Calculated properties

With r²SCAN, we obtain for Ti4Pb4SrBa7O24 (P-43m) a formation energy of -2.65 eV atom⁻¹.
Calculations on BeGa2SiAs4 (I-4) with r²SCAN yield a formation energy of -0.37 eV atom⁻¹.
Calculations on BN (F-43m) with HSE06+D3 yield a formation energy of -1.38 eV atom⁻¹. Experiment gives BN (F-43m) a formation enthalpy of -266.9 kJ/mol (powder, 298.15 K, fluorine bomb calorimetry).
Calculations on Ti2Ni8IrPtAl4 (P4/mmm) with GGA-PBEsol yield a formation energy of -0.63 eV atom⁻¹.
With r²SCAN, we obtain for HfTa5Ni6Al6 (Cm) a formation energy of -0.49 eV atom⁻¹.
With r²SCAN, we obtain for Nb7S8 (P-6m2) a formation energy of -1.13 eV atom⁻¹.
Calculations on Nb7C3 (P63) with r²SCAN yield a formation energy of -0.46 eV atom⁻¹.
With r²SCAN, we obtain for W5O12 (Aem2) a formation energy of -2.15 eV atom⁻¹.
With r²SCAN, we obtain for Ir2YSi2 (P4/nmm) a formation energy of -1.15 eV atom⁻¹.
Calculations on Tl2Ge2O7 (P21/c) with HSEsol yield a formation energy of -1.27 eV atom⁻¹.
Calculations on SnZrHf6O16 (P-42m) with r²SCAN yield a formation energy of -3.50 eV atom⁻¹.
With r²SCAN, we obtain for ZrTe (I41md) a formation energy of -1.03 eV atom⁻¹.
Calculations on LiCuS (P63/mmc) with r²SCAN yield a formation energy of -0.80 eV atom⁻¹.
With r²SCAN, we obtain for BeZr3B5 (P-62m) a formation energy of -0.92 eV atom⁻¹.
With r²SCAN, we obtain for Ta6C5 (C2/m) a formation energy of -0.72 eV atom⁻¹.
With GGA-PBEsol, we obtain for BeTa6Ge2 (P-62m) a formation energy of -0.28 eV atom⁻¹.